{"compound": "TiMoSe2Te2", "system": "sheet", "method": "GGA-PBEsol", "heat of formation [eV atom⁻¹]": -0.56}
{"compound": "CoCu", "space_group": "C2/m", "system": "[100] axis strained uniaxially by +0.8%", "method": "PET-OMat-S (machine-learned potential)", "volume [Å³/atom]": 11.4}
{"compound": "PtIrSi", "space_group": "F-43m", "method": "GGA-PBEsol", "lowest Γ-point phonon frequency excluding acoustic modes (imaginary reported as negative) [cm^-1]": 187.6}
{"compound": "AgCuBr2", "space_group": "R3m", "system": "[0001] axis strained uniaxially by +1.5%", "method": "revPBE", "calculated E_gap [eV]": 0.70}
{"compound": "TaNbN", "space_group": "Cm", "system": "under biaxial strain of +1.5% in the (001) plane", "method": "PET-OMAD-S (machine-learned potential)", "volume [Å³/atom]": 13.4}
{"compound": "MnFeGa4O8", "space_group": "F-43m", "system": "-3.6% strain along the [110] axis, no transverse cell relaxation", "method": "GGA-PBEsol", "remark": "not the ground state", "net magnetic moment μ [Bohr magnetons per atom]": 0.64}
{"compound": "MgZn2HgSe4", "space_group": "Pmm2", "system": "+1% biaxial strain in the (001) plane", "method": "GGA-PBE", "remark": "without LO-TO splitting", "highest optical phonon frequency at Γ [cm^-1]": 287}
{"compound": "FePtB", "space_group": "Fmmm", "method": "r²SCAN", "volume [Å³/atom]": 11.1}
{"compound": "PdNiGe2", "space_group": "Pmn2_1", "system": "[001] axis strained uniaxially by +1%", "method": "MACE-MPA-0 (machine-learned potential)", "volume [Å³/atom]": 15.2}
{"compound": "Sc2AgSnN4", "space_group": "P-6m2", "method": "PET-MAD-S 1.6 (machine-learned potential)", "lowest Γ-point phonon frequency excluding acoustic modes (imaginary reported as negative) [cm^-1]": 89.32}
{"compound": "TaWC2", "space_group": "Pmm2", "method": "WC", "DOS near EF (about ±0.2 eV) [states/eV per atom]": 0.627, "average band velocity magnitude at EF [10⁵ m/s]": 3.642}
{"compound": "SrBiO2Cl", "space_group": "Cmcm", "system": "fixed SrBiO2Br cell", "method": "GGA-PBEsol", "mean nearest-neighbour (NN) spacing [angstrom]": 2.481, "⟨d⟩ from the Cl site to its 16 NNs [angstrom]": 3.622}
{"compound": "Na2F", "space_group": "P-3m1", "method": "GGA-PBE", "lowest Γ-point phonon frequency excluding acoustic modes (imaginary reported as negative) [cm^-1]": 104.8}
{"compound": "GdRu2Ge2", "space_group": "I4/mmm", "system": "on the lattice of GdRu2Si2", "method": "DFT-LDA", "net magnetic moment μ [Bohr magnetons per atom]": 1.41, "measured": "unstrained GdRu2Ge2 (I4/mmm): saturation moment per atom = 1.4 μB (in a saturating field, 2 K, vibrating-sample magnetometry)"}
{"compound": "BiInSb4Te9", "system": "ultrathin sheet, under an in-plane biaxial strain of -0.8%", "method": "GGA-PBEsol", "mean nearest-neighbour (NN) spacing [angstrom]": 2.979, "vertical height h between the lowest and highest atoms [angstrom]": 7.456, "shortest bond length from Sb to its first coordination sphere [angstrom]": 2.914, "d_max from Sb to its first coordination shell [angstrom]": 3.164}
{"compound": "NaPb2O6I", "space_group": "Fm-3m", "method": "SevenNet-0 (machine-learned potential)", "heat of formation [eV atom⁻¹]": -0.96}